Simulation summary

Q: What does PBEsol give for V5Si [Cmmm, no. 65]?
A: The volume per atom is 13 Å^3/atom.

Q: What does r2SCAN+U give for inverse spinel NiFe2O4 [P4_122, no. 91] (element: O, face: (1 1 0))?
A: The E_f(V_O) at the surface is 2.10 eV.

Q: What does r2SCAN+rVV10 give for Th2OsSb [P2_1/m, no. 11]?
A: The volume per atom is 27 Å^3/atom.

Q: What does HSE06 give for Ca16N8BrF7 [P-1, no. 2]?
A: The volume per atom is 16 Å^3/atom.

Task: estimate the RPBE result for YRu2Ge2(103) [I4/mmm, no. 139] (slab: large).
Answer: RPBE ΔE_ads(*O) -0.823 eV

Task: estimate the r2SCAN+rVV10 result for CdCl2 [R-3m].
Answer: calculated Eg 4.1 eV
Experimentally, it has a band gap of 6.4 eV (single crystal, near-normal-incidence reflectance).

Q: What does r²SCAN give for Ca4Mg3(110) [I4/mmm, no. 139]?
A: The vacuum work function is 3.1 eV.

Q: What does r²SCAN give for Hf3Au4 [I4/mmm, no. 139]?
A: The ΔHf is -0.6 eV/atom.

Q: What does r²SCAN give for LiCd2InSe4 [Pmn21]?
A: The shear modulus is 15 GPa and the Young's modulus E is 39 GPa.

Q: What does r²SCAN give for ordered Sn0.5Ge0.5O2 [I4_1md, no. 109]?
A: The D_calc is 6.60 g/cm³, the energy above the convex hull of competing phases is 50 meV atom⁻¹ and the cohesion energy is 4.88 eV/atom.

Task: estimate the r²SCAN result for Fe2Co5Ni5 [Pmm2] (elements: metals).
Answer: minimum anti-site pair energy -0.01 eV

Task: estimate the r²SCAN result for Ca2SiO4 [Fd-3m].
Answer: bulk modulus K 150 GPa
In the lab, Ca2SiO4 (P21/c) shows a bulk modulus of 103 GPa (powder).

Task: estimate the r²SCAN result for NbVO5 [Pnma].
Answer: ΔHf -2.7 eV/atom

Task: estimate the r²SCAN result for Ag2IrO4 [C2/m] (remark: the magnetic order is undecided).
Answer: magnetic moment per atom 0.1 Bohr magnetons per atom

Q: What does r²SCAN give for Ba8HfTi7O24(101) [I4mm, no. 107]?
A: The E_surf is 1.3 J/m².

Q: What does r²SCAN give for tausonite (SrTiO3)?
A: The ΔHf is -3.5 eV/atom.
Experimentally, SrTiO3 (Pm-3m) has a formation enthalpy of -1672.4 kJ/mol, or -3.4666 eV/atom (298 K).

Task: estimate the HSE06 result for cubic CaTa2O6.
Answer: calculated minimum direct band gap 3.99 eV, D_calc 7.03 g/cm³ and energy above the convex hull of competing phases 82 meV atom⁻¹

Task: estimate the RPBE result for the (001) surface of Mn11Sn8 [Pnma] (remark: on (001), next to Mn).
Answer: RPBE activation energy for N2 dissociation from the gas phase 1.45 eV, dissociation barrier of adsorbed N2 (RPBE) 1.71 eV and RPBE energy of the N2 dissociation transition state relative to the gas-phase molecule and clean surface 1.451 eV

Task: estimate the r²SCAN result for Zr2V2FeCo [P2_1/m, no. 11].
Answer: magnetic moment per atom 0.0 Bohr magnetons per atom

Task: estimate the r²SCAN result for BaSc2Si3O10 [P2_1/m, no. 11].
Answer: magnetic moment per atom 0.0 Bohr magnetons per atom

Task: estimate the HSE06 result for Sr5Sn2P6 [Pbam, no. 55].
Answer: ΔHf -1.0 eV/atom

Task: estimate the PBEsol result for Li3BaAg [P2_1/m, no. 11] (compare: mixture).
Answer: GGA-PBEsol atomic volume 26.18 Å^3/atom, E_form at the PBEsol level -0.072 eV/atom and highest PBEsol on-site magnetic moment 0.00 μB

Q: What does HSE06 give for Zn2AlO2N [Pca2_1, no. 29]?
A: The calculated Eg is 3.1 eV.

Task: estimate the r2SCAN+rVV10 result for HfZr4O(11-3) [C2/c, no. 15].
Answer: vacuum work function 3.4 eV